D019 SnFe<sub>3</sub> in #194, (0001) in-plane biaxial strain of +2.4%
functional: PBEsol
volume: 14 Å³ per atom
experiment: unstrained SnFe3 (P63/mmc): volume 13.98 Å³/atom (diffraction)

La2S3 in C2/c
functional: optB88-vdW
volume: 31 Å³ per atom
experiment: La2S3 (Pnma): volume 25.78 Å³/atom (diffraction)

ordered Sn<sub>0.875</sub>Si<sub>0.125</sub> in #160
functional: HSEsol
volume: 32 Å³ per atom

Pt<sub>3</sub>TeS<sub>2</sub>Se<sub>3</sub> in #8, uniaxial strain ∥ [010]: -1%
functional: HSE06+D3(BJ)
volume: 19 Å³ per atom